Relaxed structures from a DFT study of Sc on Al's site in MgAl2O4 (Fd-3m)

They can include metastable forms and reference structures, such as a clean host or a free molecule. Learned potentials proposed many of the starting structures, and made any amorphous part.

A periodic cell (Al23Mg12O48Sc), relaxed in r2SCAN with forces of up to 0.11 eV/Å left:
84
Lattice="-8.0847 -4.0424 4.0424 -4.0424 4.0424 8.0847 -4.0424 8.0847 -4.0424" pbc="T T T"
Al -4.01 6.103 -1.974
Al -6.063 8.083 -2.018
O -5.936 6.169 -1.919
O -9.965 3.953 -0.118
O -4.157 6.194 -0.076
O -5.966 7.968 -0.108
Al -2.019 2.023 0.002
Al -8.06 4.043 -0.022
Al -6.061 6.063 -0.002
O -3.928 1.907 0.114
O -6.156 4.159 0.109
O -7.965 5.935 0.077
Mg -7.075 1.01 1.013
Mg -11.136 5.021 0.988
Mg -7.068 9.106 0.993
O -3.931 0.108 1.912
O -10.184 1.944 1.941
O -2.133 1.909 1.914
O -7.965 4.132 1.882
O -6.187 5.958 1.915
Al -4.041 2.023 2.022
Al -6.059 4.043 2.019
Al -8.113 6.022 1.976
O -8.24 7.928 1.992
Al -10.066 0.031 2.061
O -5.949 2.132 2.128
O -4.149 3.937 2.128
O -10.024 6.143 2.101
O -8.173 -0.111 2.151
O -12.243 3.952 2.159
Mg -5.053 -1.01 3.033
Mg -5.033 7.063 3.027
Mg -9.071 3.065 3.054
O -8.198 -1.922 3.927
O -4.152 2.134 3.929
O -5.947 3.931 3.932
O -8.241 6.029 3.884
O -10.135 7.928 3.884
O -9.974 -0.11 3.952
Al -8.082 0.001 4.043
Al -6.062 2.02 4.04
Al -4.037 4.041 4.038
Al -10.149 6.024 4.015
Sc -8.082 8.084 4.042
O -6.189 0.11 4.131
Al -12.147 4.042 4.063
O -7.967 1.924 4.157
O -10.243 4.133 4.16
O -12.048 5.934 4.158
O -6.031 8.242 4.199
O -7.924 10.139 4.201
Mg -11.111 1.011 5.049
Mg -7.065 5.034 5.06
Mg -11.132 9.106 5.057
O -7.994 0.109 5.935
O -3.93 4.155 5.948
O -10.207 5.959 5.938
Al -6.101 -0.029 6.024
O -6.167 1.899 5.959
O -12.016 4.16 5.968
Al -8.085 2.019 6.063
Al -10.106 4.044 6.066
Al -12.125 6.064 6.063
Al -14.144 8.083 6.061
O -7.926 8.241 6.094
O -9.997 2.133 6.177
O -8.193 3.929 6.178
O -14.042 6.168 6.189
O -5.955 6.187 6.168
O -12.235 7.968 6.158
Mg -9.092 -1.011 7.071
Mg -5.058 3.051 7.067
Mg -9.097 7.063 7.092
O -8.196 2.135 7.972
O -9.998 3.936 7.975
O -12.201 6.193 7.967
Al -10.104 2.021 8.084
Al -8.088 4.042 8.088
Al -14.1 6.105 8.113
O -10.212 0.107 8.194
O -12.012 1.907 8.196
O -6.178 4.155 8.197
O -10.21 1.909 9.992
Al -12.122 2.022 10.105

A periodic cell (Al23Mg12O48Sc, charge +2), relaxed in r2SCAN with forces of up to 0.15 eV/Å left:
84
Lattice="-8.0847 -4.0424 4.0424 -4.0424 4.0424 8.0847 -4.0424 8.0847 -4.0424" pbc="T T T"
Al -3.999 6.134 -1.97
Al -6.057 8.057 -2.02
O -5.903 6.135 -1.924
O -9.98 4.001 -0.107
O -4.116 6.18 -0.086
O -5.926 7.927 -0.125
Al -8.077 4.042 -0.007
Al -6.039 6.021 -0.004
O -3.917 1.89 0.149
Al -2.021 1.986 0.062
O -6.187 4.112 0.104
O -7.939 5.979 0.159
Mg -6.902 9.206 0.892
Mg -7.109 1.013 1.01
Mg -11.103 5.094 1.013
O -10.16 1.805 1.813
O -3.925 0.069 1.929
O -7.976 4.083 1.896
O -6.125 5.828 1.904
O -2.134 1.869 1.959
Al -6.047 3.963 2.022
O -8.244 -0.092 2.147
Al -4.045 1.979 2.051
O -12.196 3.949 2.144
Al -7.999 5.933 2.052
O -9.897 6.279 2.078
O -5.957 2.081 2.151
O -4.151 3.889 2.158
Al -10.102 0.009 2.299
O -7.47 8.008 2.35
Mg -4.933 6.962 2.86
Mg -9.096 2.99 3.02
Mg -5.05 -1.014 3.068
O -6.395 8.158 3.422
O -8.209 -1.903 3.939
O -8.252 6.04 3.909
O -10.228 7.949 3.855
O -4.165 2.105 3.963
O -5.959 3.898 3.953
Al -12.125 4.042 4.042
Al -10.155 5.992 4.001
O -9.984 -0.124 4.066
Al -8.099 0 4.059
Al -6.064 2.006 4.064
Al -4.059 4.042 4.06
O -10.227 4.135 4.113
O -12.039 5.947 4.118
O -6.186 0.091 4.204
O -7.979 1.902 4.168
O -7.95 10.127 4.212
Sc -8.299 8.083 4.259
Mg -11.141 0.997 5.115
Mg -7.058 5.029 5.067
Mg -11.195 9.163 5.072
O -8.107 0.123 5.945
O -12 4.199 5.928
O -10.202 5.991 5.905
O -6.176 1.85 5.991
O -3.952 4.186 5.96
Al -12.122 6.105 6.04
Al -6.339 -0.009 6.061
Al -8.145 2.056 6.064
Al -10.105 4.069 6.058
O -14.031 6.298 6.126
O -10.042 2.172 6.178
O -8.201 3.943 6.176
O -5.989 6.234 6.177
O -12.231 8.014 6.188
O -7.895 8.22 6.187
Mg -9.156 -0.998 7.1
Mg -5.066 3.055 7.06
Mg -9.112 7.006 7.153
O -12.286 6.146 7.941
O -8.233 2.151 7.961
O -10.012 3.972 7.968
Al -14.179 6.195 8
Al -10.134 2.063 8.089
Al -8.099 4.042 8.1
O -10.242 0.153 8.195
O -12.046 1.937 8.209
O -6.174 4.141 8.203
O -10.234 1.961 10.001
Al -10.106 0.078 10.091
Al -12.146 2.035 10.108

A periodic cell (Al23Mg12O48Sc, charge -2), relaxed in r2SCAN with forces of up to 0.14 eV/Å left:
84
Lattice="-8.0847 -4.0424 4.0424 -4.0424 4.0424 8.0847 -4.0424 8.0847 -4.0424" pbc="T T T"
Al -3.981 6.122 -1.963
Al -6.063 8.086 -2.005
O -5.935 6.193 -1.898
O -9.923 3.977 -0.137
O -4.161 6.21 -0.058
O -5.983 7.978 -0.092
Al -2.007 2.02 0.002
Al -8.026 4.043 -0.049
Al -6.054 6.063 0
O -3.922 1.911 0.111
O -6.124 4.148 0.09
O -7.948 5.917 0.057
Mg -7.071 1.018 1.009
Mg -11.15 4.97 0.969
Mg -7.085 9.096 1.053
O -7.938 4.112 1.849
O -3.932 0.111 1.911
O -2.127 1.913 1.915
O -6.171 5.935 1.897
O -8.29 7.869 1.915
O -10.134 1.993 1.987
Al -4.031 2.021 2.021
Al -6.045 4.043 2.003
Al -8.127 6.004 1.962
Al -10.041 0.062 2.073
O -5.935 2.132 2.129
O -4.134 3.93 2.134
O -10.059 6.094 2.055
O -8.142 -0.111 2.167
O -12.255 3.972 2.193
Mg -5.042 -1.015 3.042
Mg -9.043 3.117 3.075
Mg -5.092 7.076 3.056
O -8.298 5.931 3.827
O -10.207 7.859 3.826
O -8.184 -1.929 3.933
O -4.143 2.134 3.931
O -5.941 3.935 3.927
O -9.951 -0.112 3.973
Al -8.075 0.001 4.042
Al -6.057 2.023 4.041
Al -4.032 4.045 4.046
Al -10.16 6 3.988
Sc -8.071 8.082 4.044
O -6.199 0.114 4.114
Al -12.166 4.041 4.092
O -7.964 1.931 4.153
O -10.271 4.109 4.181
O -12.063 5.914 4.171
O -5.938 8.313 4.261
O -7.852 10.236 4.256
Mg -11.109 1.017 5.045
Mg -7.068 5.085 5.046
Mg -11.058 9.095 5.029
O -8.004 0.114 5.917
O -6.179 1.903 5.938
O -10.22 5.936 5.945
Al -6.105 -0.061 6.014
O -12.027 4.148 5.995
O -3.917 4.151 5.955
Al -8.076 2.024 6.06
Al -10.114 4.042 6.073
Al -12.118 6.064 6.065
O -12.208 7.98 6.132
Al -14.12 8.085 6.054
O -9.988 2.131 6.181
O -8.189 3.936 6.174
O -14.016 6.192 6.181
O -5.926 6.182 6.191
O -7.856 8.301 6.172
Mg -9.064 7.074 7.03
Mg -9.074 -1.016 7.075
Mg -5.037 3.001 7.08
O -8.186 2.132 7.975
O -9.984 3.932 7.984
O -12.17 6.214 7.959
Al -10.096 2.022 8.086
Al -8.072 4.043 8.083
Al -14.073 6.128 8.138
O -10.204 0.111 8.185
O -12.006 1.913 8.195
O -6.163 4.15 8.199
O -10.202 1.912 9.99
Al -12.114 2.021 10.11

A periodic cell (Al23Mg12O48Sc, charge -2, atomic moments summing to 1.2 μB), relaxed in r2SCAN with forces of up to 0.12 eV/Å left:
84
Lattice="-8.0847 -4.0424 4.0424 -4.0424 4.0424 8.0847 -4.0424 8.0847 -4.0424" pbc="T T T"
Al -3.98 6.139 -1.978
O -5.949 6.181 -1.936
O -9.941 3.978 -0.154
Al -8.02 4.031 -0.089
O -4.193 6.217 -0.069
O -6.022 7.965 -0.113
Al -2.005 2.034 0.006
O -6.112 4.119 0.023
O -7.959 5.902 0.02
Al -6.061 6.035 -0.037
O -3.921 1.919 0.117
Mg -7.107 1.035 0.991
Mg -11.163 4.958 0.967
Mg -7.107 9.081 1.039
O -7.926 4.077 1.775
O -6.166 5.901 1.832
O -3.943 0.115 1.905
O -2.138 1.915 1.917
Al -8.13 5.974 1.935
Al -2.037 -0.004 2.027
Al -4.04 2.026 2.018
O -10.126 2.073 2.012
Al -6.047 4.03 1.966
O -10.111 6.127 2.03
O -8.254 7.841 1.958
Al -10.113 8.029 2.012
Al -10.018 0.117 2.116
O -5.938 2.125 2.124
O -4.137 3.934 2.126
O -8.12 -0.088 2.204
O -12.283 3.979 2.185
Mg -5.056 -1.003 3.044
Mg -9.012 3.217 3.118
Mg -5.187 7.036 3.11
O -8.424 5.689 3.708
O -4.147 2.142 3.935
O -5.956 3.941 3.926
O -10.136 7.855 3.877
O -8.177 -1.923 3.951
O -9.925 -0.087 4.01
Al -4.056 4.061 4.041
Al -10.195 5.975 3.986
Al -8.052 0.011 4.076
O -6.179 0.134 4.143
Al -6.057 2.042 4.053
Al -12.212 4.026 4.1
Sc -7.965 7.867 4.142
O -7.953 1.955 4.175
O -10.356 4.072 4.202
O -12.102 5.911 4.164
O -7.882 10.18 4.246
Mg -11.132 1.04 5.028
Mg -7.089 5.181 5.021
Mg -11.084 9.081 5.017
O -10.276 5.914 5.942
O -7.98 0.134 5.955
O -6.149 1.906 5.973
O -12.1 4.129 6.013
O -3.928 4.159 5.953
Al -8.07 2.044 6.069
Al -10.153 4.036 6.073
Al -12.161 6.039 6.061
O -12.24 7.966 6.1
O -9.999 2.13 6.188
O -8.194 3.943 6.169
O -14.064 6.182 6.18
O -5.897 6.201 6.229
O -7.822 8.377 6.233
Mg -9.017 7.04 6.949
Mg -9.09 -1.005 7.065
Mg -5.03 3.026 7.096
O -12.188 6.227 7.927
O -8.187 2.144 7.977
O -10 3.939 7.983
Al -10.107 2.03 8.085
Al -8.083 4.062 8.068
O -10.221 0.116 8.182
O -12.007 1.922 8.205
O -6.171 4.156 8.199
Al -14.102 6.148 8.152
O -13.969 4.348 8.355
O -10.204 1.916 9.989
Al -10.099 -0.002 10.088
Al -12.117 2.037 10.123

A periodic cell (Al23Mg12O48Sc, charge -1, atomic moments summing to 0.7 μB), relaxed in r2SCAN with forces of up to 0.19 eV/Å left:
84
Lattice="-8.0847 -4.0424 4.0424 -4.0424 4.0424 8.0847 -4.0424 8.0847 -4.0424" pbc="T T T"
Al -3.993 6.125 -1.963
Al -6.065 8.082 -2.011
O -5.942 6.178 -1.911
O -9.94 3.973 -0.131
O -4.165 6.208 -0.057
O -5.983 7.973 -0.099
Al -2.016 2.022 -0.003
Al -8.044 4.042 -0.04
Al -6.061 6.064 -0.001
O -3.928 1.906 0.115
O -6.141 4.155 0.1
O -7.956 5.919 0.058
Mg -7.083 1.013 1.013
Mg -11.15 4.989 0.974
Mg -7.085 9.102 1.019
O -3.935 0.109 1.912
O -2.136 1.91 1.912
O -7.951 4.112 1.856
O -6.181 5.947 1.909
O -8.252 7.871 1.921
Al -10.079 0.041 2.046
O -10.151 1.966 1.974
Al -4.041 2.022 2.022
Al -6.056 4.043 2.012
Al -8.131 6.003 1.963
O -5.946 2.13 2.13
O -4.143 3.935 2.13
O -10.057 6.12 2.068
O -8.171 -0.112 2.159
O -12.254 3.974 2.185
Mg -5.053 -1.013 3.041
Mg -5.058 7.067 3.043
Mg -9.057 3.097 3.067
O -8.298 5.925 3.825
O -8.196 -1.928 3.928
O -4.153 2.135 3.929
O -5.95 3.934 3.931
O -10.203 7.872 3.874
O -9.965 -0.112 3.953
Al -8.081 0.001 4.043
Al -6.065 2.021 4.045
Al -4.041 4.042 4.042
Al -10.161 6.002 3.994
Sc -8.082 8.086 4.043
O -6.198 0.111 4.129
Al -12.164 4.042 4.08
O -7.97 1.93 4.155
O -10.269 4.112 4.173
O -12.067 5.919 4.168
O -5.961 8.297 4.21
O -7.867 10.245 4.259
Mg -11.111 1.012 5.042
Mg -7.082 5.072 5.043
Mg -11.108 9.101 5.04
O -7.996 0.111 5.927
O -6.176 1.908 5.949
O -10.215 5.947 5.944
Al -6.088 -0.039 6.037
O -12.024 4.154 5.984
O -3.929 4.151 5.951
Al -8.08 2.021 6.06
Al -10.113 4.044 6.068
Al -12.125 6.063 6.063
O -12.225 7.972 6.142
Al -14.137 8.084 6.058
O -9.995 2.131 6.179
O -8.194 3.933 6.175
O -14.035 6.18 6.184
O -5.946 6.179 6.178
O -7.915 8.298 6.165
Mg -9.083 -1.014 7.071
Mg -5.042 3.014 7.084
Mg -9.081 7.068 7.067
O -8.197 2.135 7.972
O -9.996 3.934 7.981
O -12.184 6.208 7.959
Al -10.104 2.021 8.085
Al -8.083 4.042 8.084
Al -14.09 6.124 8.133
O -10.213 0.108 8.188
O -12.011 1.907 8.196
O -6.174 4.152 8.197
O -10.213 1.912 9.99
Al -12.127 2.021 10.108

A periodic cell (Al51Mg26O104Sc), relaxed in r2SCAN:
182
Lattice="12.1271 4.0424 0 4.0424 0 12.1271 0 -12.1271 4.0424" pbc="T T T"
Mg 9.088 1.01 1.012
O 1.911 -2.124 1.917
O 9.992 -2.13 1.911
O 4.151 0.078 1.878
O 12.235 0.124 1.921
Al 2.021 -4.035 2.027
Al 8.084 -2.019 2.02
Al 6.06 -0.003 2.017
Al 12.124 2.027 2.03
O 3.935 -4.145 2.134
O 6.176 -1.912 2.132
O 7.972 -0.108 2.134
O 10.207 2.128 2.131
Mg 7.08 -5.046 3.035
Mg 3.032 -1.004 3.035
Mg 11.11 -1.003 3.026
O 6.18 -8.201 3.935
O 12.006 -5.953 3.919
O 3.93 -5.947 3.932
O 10.204 -4.152 3.915
O 2.132 -4.15 3.937
O 7.976 -1.911 3.931
O 6.173 -0.113 3.929
O 12 2.124 3.938
Al 8.087 -8.087 4.043
Al 2.016 -6.064 4.037
Al 10.1 -6.064 4.035
Al 4.044 -4.038 4.044
Al 12.106 -4.034 4.016
Al 6.066 -2.022 4.042
Al 8.081 -0.003 4.046
Al 10.095 2.013 4.043
O 4.152 -10.25 4.12
O 1.878 -7.974 4.116
O 9.996 -7.976 4.15
O 12.231 -2.118 4.142
O 8.192 -6.175 4.152
O 5.955 -3.932 4.155
O 4.154 -2.127 4.152
O 1.874 0.077 4.154
O 9.989 0.106 4.154
O 8.191 1.905 4.16
Mg 0.98 -11.146 5.023
Mg 5.062 -7.067 5.031
Mg 9.103 -3.026 5.045
Mg 13.135 1.014 5.05
Mg 5.059 0.989 5.062
O 8.196 -7.971 5.95
O 9.998 -6.174 5.947
O 12.203 -3.932 5.915
Al 4.007 -10.157 6.013
O 5.937 -10.214 5.957
O 3.879 -8.247 6.024
Al 1.969 -8.12 6.01
O 1.914 -6.19 5.953
O 4.159 -3.927 5.952
O 5.955 -2.126 5.952
O 8.192 0.109 5.957
O 9.996 1.907 5.955
O 2.095 -10.031 6.138
Al 10.102 -8.086 6.063
Al 8.09 -6.058 6.064
Al 6.073 -4.036 6.066
Al 4.043 -2.021 6.064
Al 12.125 -2.021 6.054
Al 10.106 0 6.064
Al 8.087 2.021 6.074
Al 14.14 4.037 6.062
O 12.005 -8.199 6.18
O 6.173 -5.954 6.19
O 7.985 -4.145 6.159
O 2.13 -1.916 6.175
O 10.217 -1.906 6.172
O 3.926 -0.114 6.176
O 12.021 -0.109 6.17
Mg 7.096 -9.102 7.068
Mg 11.12 -5.054 7.069
Mg 3.026 -5.03 7.066
Mg 7.078 -1.013 7.078
O 3.878 -10.146 7.923
O 1.98 -8.248 7.92
O 10.197 -8.206 7.978
O 8.011 -5.921 7.974
O 6.211 -4.119 7.974
O 3.931 -1.914 7.976
O 12.021 -1.904 7.967
O 10.223 -0.105 7.973
Al 1.968 -10.157 8.051
Sc 4.042 -8.084 8.085
Al 12.101 -8.103 8.097
Al 6.117 -6.012 8.12
Al 8.111 -4.024 8.073
Al 10.116 -2.013 8.085
Al 4.041 -0.004 8.084
Al 12.131 0.004 8.081
Al 14.146 2.023 8.085
O 6.105 -7.921 8.25
O 12.201 -6.206 8.196
O 4.207 -6.023 8.248
O 10.014 -3.921 8.192
O 8.211 -2.124 8.19
O 5.953 0.108 8.191
O 14.039 0.114 8.198
O 12.237 1.912 8.197
Mg 9.091 -7.073 9.101
Mg 5.054 -3.037 9.093
Mg 13.116 -3.024 9.102
Mg 9.102 1.004 9.101
O 12.227 -7.981 10.011
O 14.038 -6.173 9.981
O 5.99 -6.138 10.032
O 8.207 -3.926 9.99
O 10.005 -2.127 9.996
O 4.15 0.104 9.994
O 12.241 0.108 9.993
O 14.036 1.914 9.996
O 4.205 -7.921 10.146
Al 12.122 -6.069 10.106
Al 10.11 -4.04 10.106
Al 8.089 -2.025 10.098
Al 6.063 -0.007 10.101
Al 14.152 0.005 10.11
Al 12.128 2.02 10.108
O 6.171 -9.979 10.217
Al 6.115 -8.05 10.161
Al 4.078 -6.011 10.158
O 10.214 -5.953 10.223
O 12.015 -4.156 10.219
O 3.934 -4.118 10.249
O 6.174 -1.917 10.211
O 14.275 -1.912 10.213
O 7.977 -0.123 10.206
O 10.221 2.13 10.216
O 8.008 -8.195 10.256
Mg 3.023 -9.102 11.139
Mg 11.109 -9.101 11.125
Mg 7.105 -5.023 11.147
Mg 11.124 -1.009 11.114
Mg 15.157 3.029 11.115
O 7.981 -10.008 12.028
O 14.256 -8.195 12.015
O 12.019 -5.951 12.018
O 3.933 -5.918 12.05
O 10.216 -4.15 12.02
O 7.978 -1.923 12.006
O 6.175 -0.12 12.007
O 14.247 -0.103 12.022
O 12.016 2.129 12.02
Al 6.069 -10.106 12.133
O 6.207 -8.195 12.054
Al 10.111 -6.063 12.135
Al 4.035 -4.021 12.147
Al 12.124 -4.039 12.126
Al 6.064 -2.021 12.128
Al 14.15 -2.014 12.13
Al 8.093 -0.02 12.107
Al 10.104 2.015 12.125
O 4.155 -10.222 12.238
Al 8.105 -8.092 12.154
O 5.952 -3.922 12.248
O 14.032 -3.925 12.235
O 4.15 -2.119 12.249
O 12.239 -2.129 12.235
O 10.008 0.104 12.233
O 10.007 -7.975 12.255
O 8.206 -6.173 12.252
Mg 5.055 -7.07 13.136
Mg 13.132 -7.08 13.135
Mg 9.098 -3.028 13.14
O 5.951 -10.223 14.041
O 10.004 -6.17 14.049
O 12.232 -3.929 14.033
Al 4.037 -10.11 14.143
O 8.207 -7.974 14.057
Al 14.139 -4.044 14.138
O 3.92 -8.194 14.24
Al 10.116 -8.083 14.158
Al 8.09 -6.059 14.154
O 14.25 -5.957 14.248
O 12.023 -8.197 14.263
O 6.176 -5.946 14.257
Mg 7.072 -9.099 15.161

A periodic cell (Al51Mg26O104Sc, charge -1, atomic moments summing to 0.7 μB), relaxed in r2SCAN with forces of up to 0.12 eV/Å left:
182
Lattice="12.1271 4.0424 0 4.0424 0 12.1271 0 -12.1271 4.0424" pbc="T T T"
Mg 9.079 1.013 1.017
O 1.912 -2.118 1.921
O 9.987 -2.13 1.915
O 4.154 0.056 1.854
O 12.233 0.13 1.931
Al 2.023 -4.029 2.03
Al 8.082 -2.02 2.023
Al 6.059 -0.005 2.016
Al 12.122 2.028 2.035
O 3.937 -4.145 2.137
O 6.177 -1.914 2.134
O 7.97 -0.111 2.136
O 10.2 2.126 2.133
Mg 7.078 -5.044 3.039
Mg 3.033 -0.991 3.039
Mg 11.105 -1.001 3.024
O 6.178 -8.198 3.936
O 11.997 -5.958 3.907
O 3.932 -5.947 3.935
O 10.201 -4.153 3.91
O 2.132 -4.148 3.934
O 7.971 -1.91 3.935
O 6.166 -0.109 3.934
O 11.991 2.115 3.942
Al 8.084 -8.087 4.044
Al 2.014 -6.064 4.035
Al 10.098 -6.066 4.032
Al 4.042 -4.039 4.05
Al 12.106 -4.035 4.014
Al 6.059 -2.016 4.044
Al 8.073 -0.001 4.048
Al 10.087 2.012 4.043
O 4.156 -10.27 4.1
O 1.87 -7.971 4.108
O 9.995 -7.979 4.149
O 8.193 -6.176 4.148
O 12.226 -2.117 4.136
O 5.953 -3.926 4.153
O 4.149 -2.127 4.153
O 1.849 0.057 4.159
O 9.984 0.106 4.153
O 8.184 1.904 4.159
Mg 0.958 -11.164 5.003
Mg 9.108 -3.022 5.043
Mg 5.04 1.034 5.045
Mg 5.053 -7.072 5.051
Mg 13.138 1.012 5.051
O 5.941 -10.228 5.945
O 8.191 -7.975 5.95
O 1.903 -6.184 5.938
O 10.001 -6.175 5.943
O 12.197 -3.928 5.906
Al 3.985 -10.168 6.005
O 3.873 -8.294 5.969
Al 1.981 -8.127 6.021
O 4.153 -3.93 5.957
O 5.954 -2.125 5.951
O 8.193 0.107 5.958
O 9.992 1.903 5.957
O 2.058 -10.047 6.101
Al 10.093 -8.088 6.066
Al 8.092 -6.056 6.062
Al 6.072 -4.035 6.066
Al 4.042 -2.021 6.064
Al 12.127 -2.021 6.051
Al 10.106 0 6.064
Al 14.14 4.035 6.062
O 11.992 -8.206 6.179
O 6.184 -5.941 6.184
O 7.989 -4.142 6.152
O 2.13 -1.917 6.177
O 10.219 -1.902 6.17
O 3.931 -0.112 6.17
O 12.019 -0.106 6.169
Mg 7.073 -9.097 7.077
Mg 3.044 -5.077 7.082
Mg 11.131 -5.058 7.068
Mg 7.074 -1.011 7.075
O 3.824 -10.231 7.867
O 1.926 -8.294 7.913
Al 1.961 -10.168 8.03
O 10.183 -8.21 7.981
O 8.028 -5.901 7.966
O 6.235 -4.098 7.969
O 3.935 -1.915 7.974
O 12.027 -1.903 7.968
O 10.227 -0.105 7.974
Sc 4.041 -8.085 8.084
Al 12.087 -8.112 8.102
Al 6.123 -6.001 8.139
Al 8.124 -4.014 8.068
Al 10.124 -2.012 8.083
Al 4.042 -0.003 8.078
Al 12.138 0.002 8.079
Al 14.152 2.016 8.083
O 12.184 -6.226 8.203
O 10.027 -3.917 8.188
O 8.22 -2.114 8.185
O 5.952 0.107 8.193
O 14.046 0.11 8.193
O 12.241 1.911 8.193
O 6.157 -7.875 8.257
O 4.261 -5.939 8.302
Mg 9.08 -7.068 9.102
Mg 5.051 -3.05 9.089
Mg 13.139 -3.029 9.093
Mg 9.106 1.002 9.103
O 12.222 -7.985 10.018
O 14.027 -6.186 9.986
O 8.219 -3.92 9.991
O 10.011 -2.126 9.993
O 4.147 0.103 9.991
O 12.242 0.112 9.991
O 14.034 1.915 9.994
Al 8.084 -10.105 10.119
Al 6.104 -8.043 10.149
O 6.026 -6.122 10.068
Al 12.12 -6.07 10.107
Al 10.118 -4.039 10.103
Al 8.09 -2.027 10.092
Al 6.061 -0.012 10.097
Al 14.153 0.006 10.111
Al 12.129 2.021 10.104
O 6.181 -9.985 10.231
O 4.212 -7.875 10.2
Al 4.099 -6.001 10.165
O 10.211 -5.951 10.227
O 12.02 -4.152 10.22
O 6.172 -1.924 10.206
O 14.27 -1.898 10.225
O 7.978 -0.129 10.196
O 10.225 2.131 10.213
O 8.014 -8.198 10.263
O 3.93 -4.097 10.273
Mg 3.031 -9.097 11.118
Mg 11.103 -9.105 11.127
Mg 11.132 -1.013 11.11
Mg 15.155 3.026 11.111
Mg 7.126 -5.005 11.166
O 7.985 -10.01 12.034
O 14.258 -8.201 12.017
O 12.017 -5.95 12.022
O 10.216 -4.147 12.021
O 7.98 -1.932 12
O 6.171 -0.129 11.998
O 14.239 -0.098 12.028
O 12.017 2.13 12.015
Al 6.07 -10.105 12.135
O 6.214 -8.198 12.062
Al 10.112 -6.061 12.138
O 3.928 -5.899 12.069
Al 12.127 -4.039 12.126
Al 6.064 -2.021 12.127
Al 14.15 -2.012 12.132
Al 8.096 -0.03 12.096
Al 10.104 2.012 12.123
O 4.152 -10.222 12.235
Al 8.105 -8.091 12.155
Al 4.031 -4.011 12.159
O 14.033 -3.929 12.233
O 12.236 -2.13 12.239
O 10.015 0.099 12.226
O 10.01 -7.974 12.259
O 8.213 -6.169 12.263
O 5.956 -3.914 12.256
O 4.147 -2.109 12.255
Mg 5.056 -7.068 13.129
Mg 13.133 -7.082 13.131
Mg 9.099 -3.026 13.144
O 5.95 -10.227 14.042
O 12.232 -3.931 14.035
Al 4.036 -10.109 14.136
O 8.207 -7.975 14.062
O 10.006 -6.169 14.053
Al 14.14 -4.044 14.135
O 3.919 -8.194 14.235
Al 10.113 -8.082 14.162
Al 8.091 -6.06 14.161
O 14.247 -5.957 14.244
O 12.021 -8.196 14.261
O 6.176 -5.942 14.255
Mg 7.07 -9.101 15.168

A periodic cell (Al23Mg12O48Sc), relaxed in HSE06 with forces of up to 0.12 eV/Å left:
84
Lattice="-8.0847 -4.0424 4.0424 -4.0424 4.0424 8.0847 -4.0424 8.0847 -4.0424" pbc="T T T"
Al -4.01 6.106 -1.979
O -5.936 6.17 -1.915
O -9.965 3.949 -0.119
O -4.159 6.195 -0.082
O -5.965 7.967 -0.113
Al -2.021 2.022 0.002
Al -8.062 4.042 -0.021
Al -6.063 6.064 0.002
O -3.929 1.908 0.113
O -6.158 4.161 0.109
O -7.966 5.932 0.08
Mg -7.075 1.012 1.012
Mg -11.138 5.018 0.988
Mg -7.068 9.104 0.989
O -3.933 0.105 1.914
O -10.183 1.942 1.943
O -2.132 1.911 1.914
O -7.964 4.135 1.882
O -6.187 5.958 1.919
Al -2.023 0 2.021
Al -4.039 2.019 2.02
Al -6.059 4.044 2.018
Al -8.112 6.023 1.976
O -8.238 7.929 1.998
Al -10.063 0.03 2.061
O -5.946 2.133 2.129
O -4.15 3.934 2.13
O -10.024 6.14 2.099
O -8.173 -0.109 2.151
O -12.245 3.951 2.161
Mg -5.055 -1.011 3.036
Mg -5.03 7.066 3.028
Mg -9.069 3.065 3.055
O -8.2 -1.924 3.925
O -4.152 2.137 3.926
O -5.946 3.929 3.93
O -8.24 6.039 3.886
O -10.126 7.928 3.888
O -9.975 -0.11 3.951
Al -8.084 -0.002 4.041
Al -6.06 2.02 4.04
Al -4.037 4.044 4.039
Al -10.149 6.021 4.012
Sc -8.082 8.086 4.041
O -6.194 0.11 4.135
Al -12.146 4.043 4.064
O -7.965 1.921 4.161
O -10.243 4.134 4.161
O -12.045 5.933 4.16
O -6.038 8.241 4.199
O -7.926 10.13 4.198
Mg -11.114 1.011 5.05
Mg -7.066 5.031 5.059
Mg -11.135 9.105 5.056
O -7.99 0.111 5.931
O -3.929 4.156 5.949
O -10.208 5.958 5.936
Al -6.1 -0.033 6.026
O -6.167 1.896 5.957
O -12.014 4.161 5.967
Al -8.084 2.021 6.066
Al -10.106 4.042 6.066
Al -12.126 6.063 6.064
O -7.925 8.243 6.087
O -9.996 2.132 6.177
O -8.195 3.93 6.179
O -14.043 6.17 6.189
O -5.957 6.187 6.169
O -12.235 7.966 6.16
Mg -9.088 -1.01 7.071
Mg -5.057 3.052 7.067
Mg -9.097 7.066 7.094
O -8.198 2.136 7.974
O -9.993 3.936 7.976
O -12.206 6.195 7.967
Al -10.104 2.021 8.085
Al -8.084 4.043 8.089
Al -14.102 6.105 8.114
O -10.212 0.106 8.193
O -12.01 1.908 8.197
O -6.175 4.155 8.194
O -10.213 1.911 9.992
Al -10.101 0.001 10.103
Al -12.124 2.023 10.105
